L12 NbRu3, [110] axis strained by +2.4%, remaining dimensions unchanged by WC => DOS near EF (about ±0.2 eV) 1.187 states/eV per atom, average Fermi velocity 4.519 10⁵ m/s
RbNCO in R3m, using the KNCO cell parameters by r2SCAN meta-GGA => lowest ω_opt(Γ) (< 0 if imaginary) 150.6 1/cm, average high-frequency dielectric constant 2.153, isotropically averaged refractive index n(λ → ∞) 1.467, optical birefringence (extraordinary minus ordinary) 0.224
CsTaH6 in R-3 by r2SCAN meta-GGA (remark: doubtful) => hole effective mass (harmonic mean over directions) 1.490 m0
LuBiC3N6 in R3 by HSE06+BSE (remark: doubtful) => exciton binding energy (lowest direct state) 0.776 eV, EX (lowest bright state) 3.232 eV, photon energy at which the absorption coefficient reaches 10 μm⁻¹ 3.117 eV, reflectance at 589 nm 17.47 %, 589 nm refractive index 2.436
AlSiO3 in P-31m, biaxially strained by +0.5% in the (0001) plane by HSE06 hybrid DFT => cell length a 4.733 Å, lattice parameter c 5.569 Å, mass density 3.168 g/cc, average nearest-neighbor distance ⟨dNN⟩ 1.710 Å, distance from oxygen to the closest atom in its first coordination shell 1.663 Å, longest O bond length in the first coordination shell 1.663 Å
KMgBiI6 in P312, +1.5% biaxial strain in (0001), no Poisson relaxation by DFT (PBEsol) => energy relative to the unstrained structure 2.096 meV atom⁻¹, avg. in-plane stress (+ = tension) 0.514 GPa
Ga4P3Sb in I-42m by B3LYP => calculated smallest valence-to-conduction band gap at the same k-point 1.966 eV, median optical transition energy 5.124 eV
Cd5S3Te2 in Imm2, biaxially strained by -0.75% in the (010) plane by Stillinger-Weber (force field) => energy relative to the unstrained structure 0.993 meV atom⁻¹, avg. in-plane stress (+ = tension) -0.758 GPa
Ni2AgCu3 in P4/mmm by r2SCAN+rVV10 => DOS near EF (about ±0.2 eV) 0.841 states/eV per atom
Ca4TeSF4 in Cmmm, uniaxial [010] strain of -1.2% by r2SCAN meta-GGA => longest Ca bond length in the first coordination shell 2.324 Å, strain averaged over the two transverse directions 0.258 %
In3AlNP3 in P3m1 by MACE-MPA-0 (machine-learned potential) => bulk modulus B 78 GPa
WSn2PtTe8 in P3m1 by rev-vdW-DF2 => cell volume per atom 28.4 A^3/atom
rhombohedral aluminium carbide, sheared by +1.12% between the [0001] and [11-20] axes by SOGGA (remark: doubtful) => electron band mass 0.34 m0
Hf6TiMnPd4 in I4mm, sheared by +3% between the [110] and [001] axes by r2SCAN meta-GGA (remark: not the ground state; doubtful) => DOS near EF (about ±0.4 eV) 0.689 states/eV per atom, degree of spin polarisation around EF 5.66 %, highest spin moment of any atom 3.658 μ_B
AgBC4N4 in P-43m, -0.8% biaxial strain in the (001) plane by GAM => photon energy at which the absorption coefficient reaches 10 μm⁻¹ 4.713 eV, reflectance at 589 nm 6.282 %, 589 nm refractive index 1.669, Im(ñ) at 589 nm 0.000, 193 nm refractive index 2.006, Im(ñ) at 193 nm 0.014
Hf6CN2 in P-31m, biaxially strained by -1% in the (10-10) plane by HSE06 hybrid DFT => calculated VBM–CBM gap 0.00 eV
Na2InBiBr6 in R3 by PET-OMat-S (machine-learned potential) => cell volume per atom 35.5 A^3/atom
Mg4CdHgTe6 in P1 by B3LYP => calculated smallest valence-to-conduction band gap at the same k-point 2.446 eV
corundum-type Mg4Ta2O9 in P-3c1, biaxially strained by +1.5% in the (0001) plane by HSE06 hybrid DFT => cell volume per atom 11.0 A^3/atom [measured: unstrained Mg4Ta2O9 (P-3c1): volume = 10.82 Å³/atom (diffraction)]
NiCo6Ge in P-6m2, biaxially strained by +1.5% in the (0001) plane by DFT (PBEsol) => ε⊥ (normal to the (0001) plane) -1.001 %
HfTiO4 in P-421m, -1.6% biaxial strain in the (001) plane by DFT (PBEsol) => cell length a 4.628 Å, lattice parameter c 6.215 Å, mass density 7.243 g/cc, average nearest-neighbor distance ⟨dNN⟩ 1.966 Å, distance from titanium to the closest atom in its first coordination shell 1.947 Å, longest Ti bond length in the first coordination shell 1.967 Å [measured: unstrained HfTiO4 (Pbcn): density = 7.21 g/cm³]
SrHfTeO6 in P312 by N12 => elastic constant C33 96.95 GPa, elastic constant C44 37.77 GPa, Hill-averaged Poisson ratio 0.293, polycrystalline longitudinal sound velocity 5.009 km/s, aggregate shear-wave velocity VS 2.709 km/s, Debye temperature from elastic constants 368.8 K
SmCoSn in P4/nmm by DFT (PBEsol) => E_form -0.38 eV per atom
PdIn2Br4Cl2 in I4/mmm by PET-OMAD-S (machine-learned potential) => cell volume per atom 26.4 A^3/atom